Task: estimate the PET-OMat-S (machine-learned potential) result for TaSi5C6 [No. 156] (remark: without LO-TO splitting).
Answer: top zone-centre optical mode 868 cm^-1

Task: estimate the MACE-MPA-0 (machine-learned potential) result for magnesium gold gallium germanide (Mg3AuGa3Ge2) [No. 189] (remark: without LO-TO splitting).
Answer: top zone-centre optical mode 186 cm^-1

Task: estimate the PBEsol result for silicon [No. 11] (pressure: 2 GPa) (remark: without LO-TO splitting).
Answer: top zone-centre optical mode 554 cm^-1
In experiments on Si (diamond, Fd-3m) at ambient pressure, the highest zone-centre phonon is 520.2 cm⁻¹ (single crystal, 298 K, Raman scattering).

Task: estimate the PBEsol result for AgCd2AlS4 [I-42m] (remark: without LO-TO splitting).
Answer: top zone-centre optical mode 422 cm^-1

Q: What does r2SCAN+rVV10 give for Hf3TaSe6Te2 [No. 10] (remark: without LO-TO splitting)?
A: The top zone-centre optical mode is 232 cm^-1.

Q: What does PBEsol give for Li2HgSiS2Se2 [No. 42] (remark: without LO-TO splitting)?
A: The top zone-centre optical mode is 489 cm^-1.

Q: What does MACE-MPA-0 (machine-learned potential) give for intermetallic TiPtAu [No. 107] (remark: without LO-TO splitting)?
A: The top zone-centre optical mode is 216 cm^-1.

Q: What does PBEsol give for Hf3NbCN3 [No. 221] (remark: without LO-TO splitting)?
A: The top zone-centre optical mode is 599 cm^-1.

Q: What does PBEsol give for ordered Sc0.5Ga0.5N [No. 12] (remark: without LO-TO splitting)?
A: The top zone-centre optical mode is 663 cm^-1.

Q: What does rVV10 give for ZrPt2S2Te4 [P3m1] (at 1 GPa) (remark: without LO-TO splitting)?
A: The top zone-centre optical mode is 279 cm^-1.

Q: What does r2SCAN give for Cd4MgSe5 [I-4m2] (on the lattice of Cd4MgS5) (remark: without LO-TO splitting)?
A: The top zone-centre optical mode is 349 cm^-1.

Q: What does PET-OMat-S (machine-learned potential) give for intermetallic HfNb4 [No. 12] (remark: without LO-TO splitting)?
A: The top zone-centre optical mode is 167 cm^-1.

Q: What does PBEsol give for L21 NbCo2Al (shear strain of +3% between the [001] and [110] directions) (remark: without LO-TO splitting)?
A: The top zone-centre optical mode is 337 cm^-1.

Q: What does PBEsol give for magnesium aluminum nitride (Mg6Al2N) [No. 225] (constrained to the Mg6In2N lattice) (remark: without LO-TO splitting)?
A: The top zone-centre optical mode is 428 cm^-1.

Task: estimate the PBEsol result for calcium rhenium fluoride (CaReF6) [No. 148] ((11-20) biaxial strain, ε = +1%) (remark: without LO-TO splitting).
Answer: top zone-centre optical mode 656 cm^-1

Task: estimate the r2SCAN result for HfZrCo2Zn [Imm2] (remark: without LO-TO splitting).
Answer: top zone-centre optical mode 254 cm^-1

Task: estimate the PBEsol result for intermetallic Sc2HfPt2 [No. 164] (remark: without LO-TO splitting).
Answer: top zone-centre optical mode 241 cm^-1

Q: What does PBEsol give for Ga5N2As2Sb [No. 160] (remark: without LO-TO splitting)?
A: The top zone-centre optical mode is 607 cm^-1.

Task: estimate the PBEsol result for Pb4Cd2S3Se3 [No. 12] (+2.25% [010] uniaxial strain) (remark: without LO-TO splitting).
Answer: top zone-centre optical mode 205 cm^-1

Task: estimate the PBEsol result for HgCd4Se5 [R3m] (remark: without LO-TO splitting).
Answer: top zone-centre optical mode 193 cm^-1

Task: estimate the HSE06 result for palladium diantimonide [No. 58] (-1.2% [010] uniaxial strain) (remark: without LO-TO splitting).
Answer: top zone-centre optical mode 216 cm^-1

Q: What does rVV10 give for titanium disulfide [No. 186] ((0001) biaxial strain, ε = +2.4%) (remark: without LO-TO splitting)?
A: The top zone-centre optical mode is 347 cm^-1.

Q: What does PET-OMAD-S (machine-learned potential) give for magnesium lead tin telluride (MgPb3Sn2Te6) [No. 156] (remark: without LO-TO splitting)?
A: The top zone-centre optical mode is 201 cm^-1.

Q: What does MACE-MPA-0 (machine-learned potential) give for Al3B2P4Sb [No. 160] (constrained to the Al3B2As4Sb lattice) (remark: without LO-TO splitting)?
A: The top zone-centre optical mode is 591 cm^-1.

Q: What does PBEsol give for zirconium platinum ruthenium silicide (Zr2PtRuSi2) [No. 31] (remark: without LO-TO splitting)?
A: The top zone-centre optical mode is 388 cm^-1.

Q: What does PET-OMAD-S (machine-learned potential) give for Hf2N2S [P-3m1] (remark: without LO-TO splitting)?
A: The top zone-centre optical mode is 617 cm^-1.

Task: estimate the HSE06 result for palladium monosilicide [No. 129] (remark: without LO-TO splitting).
Answer: top zone-centre optical mode 360 cm^-1

Q: What does r2SCAN give for SiS2 [P3221] (remark: without LO-TO splitting)?
A: The top zone-centre optical mode is 544 cm^-1.
Measurements on SiS2 (bulk chain structure of edge-sharing tetrahedra, Ibam) find a highest zone-centre phonon of 630 cm⁻¹ (Raman).

Q: What does HSE06 give for cesium magnesium iodide [No. 194] (remark: without LO-TO splitting)?
A: The top zone-centre optical mode is 265 cm^-1.

Q: What does LDA give for CaSnSeO6 [No. 149] (remark: without LO-TO splitting)?
A: The top zone-centre optical mode is 679 cm^-1.

Task: estimate the PBEsol result for intermetallic CaScGa [No. 129] (remark: without LO-TO splitting).
Answer: top zone-centre optical mode 220 cm^-1

Q: What does rVV10 give for PtSnTe3S [No. 156] (-0.5% [11-20] uniaxial strain) (remark: without LO-TO splitting)?
A: The top zone-centre optical mode is 209 cm^-1.